First-principles data

Within MACE-MPA-0 (machine-learned potential), the (110) surface of alpha-Sn (Fd-3m) (9.4 Å film, hydrogen-capped) is found to have a surface energy γ relative to the bulk crystal and gas-phase H<sub>2</sub> of 0.358 J/m².
In the lab, MoO3 (Pnma) shows an electron affinity of 6.4 eV. A sheet of MoO3-II (P21/m) (2 layers) was studied in rev-vdW-DF2, where its electron affinity equals 6.99 eV.
SrSnO<sub>2</sub>(010) (#11) (6.6 Å thick layer) was studied in HSE06@PBE, where its calculated energy band gap equals 3.02 eV.
In experiments on SiO2 (amorphous), the electron affinity is 0.9 eV (300 K, approximate). SiO<sub>2</sub>(110) (#20) (13.0 Å thick layer) was studied in PBEsol, where its electron affinity equals 4.77 eV.
Within PET-MAD-S 1.6 (machine-learned potential), a neutral W monovacancy in TaWC<sub>2</sub> (#187) (32-atom supercell, elemental reference states) is found to have a formation energy E<sub>f</sub> of 2.50 eV.
As measured, MgGeO3 (Pbca) has an optical gap of 5.68 eV (polycrystal, 295 K, diffuse reflectance). ilmenite-type MgGeO<sub>3</sub> (#148) was studied in HSE06@PBE, where its calculated energy band gap equals 5.38 eV.
Within PET-OMat-S (machine-learned potential), Nb<sub>3</sub>Cr<sub>3</sub>Ga<sub>2</sub> (#155) is found to have a cell volume per atom of 14.9 Å^3/atom.
Within HSE06@PBE, the (100) surface of ZnSnO3 (C2/m) (19.0 Å film) is found to have a valence band maximum below the vacuum level of 7.60 eV.
A 2D sheet of 2H-WSSe (2 ML) was studied in LDA, where its harmonic average of the effective mass of holes over crystal directions equals 1.070 m_e.
Within LDA, Si<sub>3</sub>GeO<sub>8</sub> (#156) is found to have an E<sub>form</sub> of -2.58 eV atom⁻¹.
Within PBEsol, neutral Ge on the Si site (site 3 of 4) in SnSi<sub>2</sub>Ge<sub>3</sub> (#8) (36-atom supercell, elemental reference states) is found to have a formation energy E<sub>f</sub> of -0.03 eV.
Within BLYP+D3, CsRbMg<sub>2</sub>Br<sub>3</sub>I<sub>3</sub> (#187) is found to have a harmonic average of the effective mass of holes over crystal directions of 1.010 m_e, an isotropic shear modulus μ (Hill approximation) of 9.74 GPa, an aggregate Young's modulus Y (VRH) of 25.13 GPa, a C<sub>11</sub> of 35.11 GPa, a C<sub>12</sub> of 12.67 GPa and a C<sub>13</sub> of 8.89 GPa.
Within PBE, CrB-type NiB(001) (10.4 Å thick layer) (remark: doubtful: it includes the strain energy of another functional's geometry) is found to have a surface energy σ of 2.44 J/m².
In experiments on bulk In2O3 (corundum (α), R-3c), the optical gap is 3.7 eV. Within HSE06, corundum-type In<sub>2</sub>O<sub>3</sub>(0001) (#167) (4.8 Å thick layer) is found to have a calculated energy band gap of 2.64 eV.
Within LDA, CrMo3C2N2 (P-3m1) (remark: doubtful) is found to have a DOS within ~0.2 eV of E<sub>F</sub> of 0.395 states/eV per atom.
Within r2SCAN, Hf<sub>2</sub>TiVSi<sub>8</sub> (#8) is found to have a calculated energy band gap of 0.00 eV.
Within PBEsol, RbBa<sub>2</sub>PCl<sub>2</sub> (#187) (remark: doubtful) is found to have a harmonic average of the effective mass of holes over crystal directions of 5.491 m_e.
Measurements on SrF2 (Fm-3m) find an ionisation energy of 10.96 eV (printed as work function, Fermi energy plus half the gap). Within PBEsol, cubic SrF<sub>2</sub>(111) (16.6 Å thick layer) is found to have a valence band maximum below the vacuum level of 7.77 eV.
Within HSE06@PBE, a sheet of Ga2SeS (P-3m1) (3 layers) (remark: doubtful) is found to have a valence band maximum below the vacuum level of 6.11 eV.
Within r2SCAN, Ge replacing Al (next to 8 Al and 4 Cu) in Cu<sub>2</sub>Al<sub>3</sub> (#139) (substituted fraction x = 1/15) is found to have a ΔE<sub>sub</sub> of 0.58 eV.
Within PBEsol+D3(BJ), chalcopyrite MgSiAs<sub>2</sub>(110) (4.2 Å thick layer) (remark: doubtful: it includes the strain energy of another functional's geometry) is found to have a surface energy σ of 0.89 J/m².
Within PBEsol, a neutral As monovacancy (next to 2 Al and 2 In) in InAl<sub>2</sub>As<sub>2</sub>Sb (#44) (30-atom host supercell) (remark: doubtful) is found to have a cell spin magnetic moment of 0.204 Bohr magnetons and a maximum spin magnetic moment on a single atom of 0.015 Bohr magnetons.
monoclinic Li<sub>2</sub>ZrO<sub>3</sub>(010) (#15) (4.5 Å thick layer) was studied in PBEsol, where its electron affinity equals 2.93 eV.
Within PW91, Li<sub>2</sub>MgCd(110) (#225) (11.8 Å thick layer) is found to have an electron work function of 3.67 eV.
Within LDA, the (100) surface of MgZn4S5 (Imm2) (5.7 Å film) (remark: doubtful: it includes the strain energy of another functional's geometry) is found to have a surface energy σ of 0.76 J/m².
θ-CuGa<sub>2</sub> was studied in LDA, where its DOS within ~0.4 eV of E<sub>F</sub> equals 0.253 states/eV per atom.
PdPtGe (#6) was studied in PET-OMat-S (machine-learned potential), where its E<sub>form</sub> equals -0.47 eV atom⁻¹.
Within SevenNet-l3i5 (machine-learned potential), Pt<sub>2</sub>GeSi(100) (#31) (5.4 Å thick layer) is found to have a surface energy σ of 1.15 J/m².
LiGaGe (#216) was studied in PBEsol, where its DOS within ~0.4 eV of E<sub>F</sub> equals 0.063 states/eV per atom, its isotropic shear modulus μ (Hill approximation) equals 38.09 GPa, its aggregate Young's modulus Y (VRH) equals 92.65 GPa, its C<sub>11</sub> equals 93.46 GPa, its C<sub>12</sub> equals 34.87 GPa and its C<sub>44</sub> equals 45.41 GPa.
Within PBE+D3(BJ), Se replacing P in hexagonal Li<sub>3</sub>P (#194) (substituted fraction x = 1/6) (remark: doubtful: it includes the strain energy of another functional's geometry) is found to have a ΔE<sub>sub</sub> of -0.28 eV.
Within PBE, C54 TiSi<sub>2</sub>(001) (8.6 Å thick layer) is found to have an average nearest-neighbor distance of 2.506 Å, a geometric slab thickness excluding atomic radii of 6.424 Å and a minimum distance between any two atoms of 2.477 Å.
Within PBEsol, the (010) surface of Pb4SSeTe2 (C2/m) (4.4 Å film) is found to have a calculated energy band gap of 1.32 eV.